DFT results

IrLa2KO6 [P21/c] was studied in r2SCAN meta-GGA, where its volume per atom equals 15.0 Å^3/atom. MgScB [P-3m1] was studied in r2SCAN meta-GGA, where its volume per atom equals 16.7 Å^3/atom. NbCsBr3 [P63/mmc] was studied in r2SCAN meta-GGA, where its volume per atom equals 32.7 Å^3/atom. Within r2SCAN+U, Rb3K3Fe2F12 [Ia-3d] is found to have a volume per atom of 19.2 Å^3/atom. Within r2SCAN+rVV10, PdCs2I3Cl [Amm2] is found to have a volume per atom of 44.5 Å^3/atom. Gd8O8Br3 [C2/m] was studied in r2SCAN+rVV10, where its volume per atom equals 19.8 Å^3/atom. Li4Na2S3 [I4/mmm] was studied in r2SCAN+rVV10, where its volume per atom equals 16.6 Å^3/atom. Within HSEsol, AlZnNaSb2 [I-4m2] is found to have a volume per atom of 26.3 Å^3/atom. Within r2SCAN meta-GGA, ZnFe12N4 [Im-3] is found to have a volume per atom of 10.9 Å^3/atom. Ti3Al2S6Br6 [P-31m] was studied in r2SCAN+rVV10, where its volume per atom equals 22.5 Å^3/atom. CrK2O3 [Cmcm] was studied in r2SCAN+U, where its volume per atom equals 17.9 Å^3/atom. Within GGA-PBE, W4SiB4 [Immm] (spin-paired calculation) is found to have a volume per atom of 10.7 Å^3/atom. Measurements on CaB2O4 (Pccn) find a volume of 10.35 Å³/atom (diffraction). Within r2SCAN meta-GGA, CaB2O4 [Aea2] is found to have a volume per atom of 11.0 Å^3/atom. BeCN2 [I-4m2] was studied in GGA-PBE, where its volume per atom equals 9.7 Å^3/atom. Within r2SCAN meta-GGA, SnLi4 [R-3m] is found to have a volume per atom of 18.4 Å^3/atom. TaSiB [Cmcm] was studied in r2SCAN meta-GGA, where its volume per atom equals 11.6 Å^3/atom. Al2TlTeBr5 [Pm] was studied in HSEsol, where its volume per atom equals 34.8 Å^3/atom. Within r2SCAN+rVV10, HfOS [P63mc] is found to have a volume per atom of 17.1 Å^3/atom. Within r2SCAN meta-GGA, FeSr2N2 [C2/m] is found to have a volume per atom of 18.3 Å^3/atom. Experimentally, BiOF (P4/nmm) has a volume of 14.57 Å³/atom (diffraction). BiOF [R-3m] was studied in r2SCAN+D4, where its volume per atom equals 15.3 Å^3/atom. Within r2SCAN+U+rVV10, Cs2FeAuCl6 [I4/mmm] is found to have a volume per atom of 27.1 Å^3/atom. In the lab, CoMnSi (Pnma) shows a volume of 12.27 Å³/atom (diffraction). Within GGA-PBE, Ni2In-type CoMnSi is found to have a volume per atom of 11.4 Å^3/atom. Within r2SCAN meta-GGA, Fe2CaO4 [R3m] is found to have a volume per atom of 12.0 Å^3/atom. CrBaI4 [I4/mcm] was studied in GGA-PBE, where its volume per atom equals 42.5 Å^3/atom.